Computed values

Y4RuIr3 (I4/mmm)
functional: r²SCAN
real permittivity ε′ at 633 nm: -7.1
ε″(633 nm): 10

C2H5Cl3O (Pca21)
functional: r2SCAN+rVV10
electric field gradient V_zz at O: 15.3 ×10²¹ V/m²
η_Q(O): 0.96
unsigned quadrupole coupling constant (QCC) of O: 9.45 MHz
highest zero-field quadrupole resonance frequency of the O nuclei: 2.52 MHz

HfV2 (I4122)
functional: r²SCAN
ΔH_f: 0.03 eV per atom

Y3CSb (Cmcm)
functional: r²SCAN
remark: metallic, and in good metals electrons carry most of the heat
ratio of bulk modulus to shear modulus: 1.56
longitudinal acoustic velocity: 5.15 km s⁻¹
transverse wave speed c_T: 3.02 km s⁻¹
mean sound velocity v_m: 3.35 km s⁻¹
T_Debye: 348 K
minimal lattice thermal conductivity (k_min): 0.76 W m⁻¹ K⁻¹

BaAu4Sn (Cmcm)
functional: r²SCAN
unscreened free-carrier plasma energy ħω_p: 4.37 eV
minimum Drude plasma frequency over polarization directions: 3.59 eV
lowest plasmon energy ħω_pl: 10.34 eV
−Re(ε)/Im(ε) at a wavelength of 633 nm: 0.50
total solar absorptance of an opaque surface: 37 %
visible light transmittance of a 10 nm film: 32 %

Tl3Bi3PaTe8 (R-3m)
functional: r2SCAN+rVV10
distance to the convex hull: 25 meV atom⁻¹
E_coh: 3.24 eV per atom
theoretical density: 7.53 g cm⁻³
E_form (SOC): -0.398 eV per atom

Ni2Ir (Cmcm)
functional: r²SCAN
density of states at the Fermi level with spin-orbit coupling: 1.32 per eV per atom
E_coh (SOC): 5.10 eV per atom

Ba7PdAu4 (Cm)
functional: r²SCAN
number of 5p electrons per barium atom in filled states: 6.0
occupied Ba 5p band center relative to the Fermi level: -14.37 eV
number of 4d electrons per palladium atom in filled states: 9.7
occupied Pd 4d band center relative to the Fermi level: -2.83 eV
number of 5d electrons per gold atom in filled states: 9.9
occupied Au 5d band center relative to the Fermi level: -4.69 eV

Ca2Mg3Pt2Sn (Cm)
functional: r²SCAN
electric field gradient V_zz at Sn: -3.00 ×10²¹ V/m²
η_Q(Sn): 0.50

SrPt2Al (Pnma)
functional: r²SCAN
volume-specific absorption cross-section σ_abs/V of a small sphere in H₂O (400–700 nm): 17 μm²/μm³
volume-specific absorption cross-section σ_abs/V of a small sphere in H₂O (700–1350 nm): 5.0 μm²/μm³

Ca2Rh3IrGa4 (P-4m2)
functional: r²SCAN
reflectance at 450 nm: 56 %
reflectance at 550 nm: 60 %
reflectance at 633 nm: 63 %
reflectance at 650 nm: 63 %

PdPt3 (I4/mmm)
functional: r²SCAN
11 component of the elastic stiffness tensor in Voigt notation: 296 GPa
12 component of the elastic stiffness tensor in Voigt notation: 219 GPa
13 component of the elastic stiffness tensor in Voigt notation: 211 GPa
33 component of the elastic stiffness tensor in Voigt notation: 293 GPa
44 component of the elastic stiffness tensor in Voigt notation: 79.5 GPa
66 component of the elastic stiffness tensor in Voigt notation: 79.3 GPa

G-lanthanum pyrosilicate (P21/c)
functional: HSE
calculated direct band gap: 6.94 eV
calculated band gap including spin-orbit coupling: 6.93 eV

RbTlNpF6 (P-31c)
functional: r2SCAN+U
Np local moment: 2.58 μB

SrCr3Ti4O12 (Im-3)
functional: r2SCAN+U
electric field gradient V_zz at Sr: 0.00 ×10²¹ V/m²
electric field gradient V_zz at Cr: 1.34 ×10²¹ V/m²
η_Q(Cr): 0.35
unsigned quadrupole coupling constant (QCC) of Cr: 4.87 MHz
highest zero-field quadrupole resonance frequency of the Cr nuclei: 2.48 MHz
electric field gradient V_zz at Ti: -0.54 ×10²¹ V/m²

Sc4NiPt3 (Pmmm)
functional: r²SCAN
real permittivity ε′ at 633 nm: -5.3
ε″(633 nm): 7.8

Ba5Bi3Cl (I4/mcm)
functional: r2SCAN+rVV10
nearest-neighbour bond length d(Ba–Cl): 2.97 Å
nearest-neighbour bond length d(Ba–Bi): 3.41 Å

Ca3La2UP6 (C2/m)
functional: r2SCAN+rVV10 shifted to the HSE06 gap
calculated energy difference ΔE (absorption onset minus band gap): 0.13 eV
direct absorption edge (α = 10 μm⁻¹): 1.67 eV
α_direct at λ = 589 nm: 34 per μm
photovoltaic efficiency limit of a 0.5 μm film from direct optical transitions: 28.9 %

SrBiSbO6 (P-31c)
functional: r²SCAN
conduction-band density-of-states effective mass: 0.50 mₑ
CB effective density of states at 300 K: 9e+18 cm^-3
energy difference between the first and second conduction bands: 0.46 eV
hole effective mass m_p*: 5.5 mₑ
hole density-of-states effective mass: 8.3 mₑ
valence-band effective DOS at 300 K: 6e+20 cm^-3

BaLaIn4 (F-43m)
functional: r²SCAN
volume-specific absorption cross-section σ_abs/V of a small sphere in H₂O (400–700 nm): 14 μm²/μm³
volume-specific absorption cross-section σ_abs/V of a small sphere in H₂O (700–1350 nm): 4.6 μm²/μm³

Sc3Sb2Te (Immm)
functional: r2SCAN+rVV10
unscreened free-carrier plasma energy ħω_p: 3.72 eV
minimum Drude plasma frequency over polarization directions: 3.64 eV
lowest plasmon energy ħω_pl: 16.09 eV
total solar absorptance of an opaque surface: 60 %
visible light transmittance of a 10 nm film: 36 %
bandwidth of hyperbolic dispersion: 0.00 eV

HfNiCuAl (F-43m)
functional: r²SCAN
λ_dip (reflectance): 460 nm
dip reflectance: 35 %

ordered Mg0.5Zn4.5Ag (P6/mmm)
functional: r²SCAN
density of states at the Fermi level: 0.22 per eV per atom

Ta6Nb5Pt (Immm)
functional: r²SCAN
ρλ along the worst axis: 10.7 ×10⁻¹⁶ Ω m²

Ho2Zn17 (P63/mmc)
functional: r²SCAN
mean atomic volume: 15.3 Å3/atom
experiment: Ho2Zn17 (R-3m): volume = 16.00 Å³/atom (diffraction)

ZnGa2VO6 (C2/c)
functional: r2SCAN+U
nearest-neighbour bond length d(V–O): 1.74 Å
nearest-neighbour bond length d(Ga–O): 1.82 Å
nearest-neighbour bond length d(Zn–O): 1.96 Å

PbFeBr5 (C2/c)
functional: r2SCAN+U+rVV10
electric field gradient V_zz at Pb: -28.4 ×10²¹ V/m²
η_Q(Pb): 0.41
electric field gradient V_zz at Fe: 1.05 ×10²¹ V/m²
η_Q(Fe): 0.88

CaNi4Zn (F-43m)
functional: r²SCAN
ΔH_f: -0.10 eV per atom

Rb2CuMnS4 (Fddd)
functional: r2SCAN+rVV10
electric field gradient V_zz at S: -7.02 ×10²¹ V/m²
η_Q(S): 0.83
unsigned quadrupole coupling constant (QCC) of S: 11.8 MHz
highest zero-field quadrupole resonance frequency of the S nuclei: 6.53 MHz

La4AuGe (Pnma)
functional: r²SCAN
electric field gradient V_zz at Ge: 2.56 ×10²¹ V/m²
η_Q(Ge): 0.40
unsigned quadrupole coupling constant (QCC) of Ge: 12.1 MHz
highest zero-field quadrupole resonance frequency of the Ge nuclei: 2.00 MHz

Co3Rh3Pt2 (Pmmm)
functional: r²SCAN
unsigned on-site spin magnetic moment (Co, w/ SOC): 2.20 μB
unsigned on-site spin magnetic moment (Pt, w/ SOC): 0.32 μB
net spin moment with SOC: 9.16 μB per formula unit

BaCaRhGa (R3m)
functional: r2SCAN+rVV10
⟨V_Bader⟩(Ba): 39.8 Å^3
⟨V_Bader⟩(Ca): 30.2 Å^3
⟨V_Bader⟩(Rh): 34.2 Å^3
⟨V_Bader⟩(Ga): 23.8 Å^3